Crystal, Space group, Case, measured, Functional, Atomic volume [A^3/atom]
Zr3TiC4, Pm-3m, -, -, PBEsol, 12.1
HgBi2O6, "P42/mnm, tetragonal", -, -, PBE, 14.9
Hg2O, Pn-3m, -, -, PET-OMAD-S (machine-learned potential), 22.0
ordered GeS0.5Se0.5, "R-3m, rhombohedral", -, -, PBE, 21.3
TaNb2CN2, "P3m1, trigonal", -, -, LAK, 11.3
Fe, "Fm-3m, cubic", -, Fe (Im-3m): volume 11.84 Å³/atom (diffraction), PET-OMat-S (machine-learned potential), 10.3
KCeIrO4, "I4mm, tetragonal", -, -, SevenNet-l3i5 (machine-learned potential), 14.0
MgCdZn4O6, Cm, -0.8% uniaxial strain along [010], -, SevenNet-l3i5+D3(BJ) (machine-learned potential), 12.7
In6SbAs2P3, "P31m, trigonal", "(0001) biaxial strain, ε = +1%", -, GFN1-xTB (tight binding), 28.5
MnFe2Ni9, "P4/mmm, tetragonal", -, -, LDA, 10.3
LiAgNb2O6, "R3, rhombohedral", "(0001) biaxial strain, ε = +3.6%", -, PBE, 13.3
ordered Ga0.5Al1.5BAs3, "Cm, monoclinic", "(001) biaxial strain, ε = -0.5%", -, PBE, 20.0
WMoC, "I-4m2, tetragonal", under uniaxial strain of +0.8% in the [110] direction, -, PBEsol, 12.2
TiNi15Al4, P4/mmm, -, -, PBE, 11.3
Mg5ZnO6, "C2/m, monoclinic", -, -, rigid-ion Morse (force field), 9.4
Cs6OCl4, "R-3c, rhombohedral", under uniaxial strain of +1% in the [0001] direction, unstrained Cs6OCl4 (R-3c): volume 38.18 Å³/atom (diffraction), r2SCAN, 39.3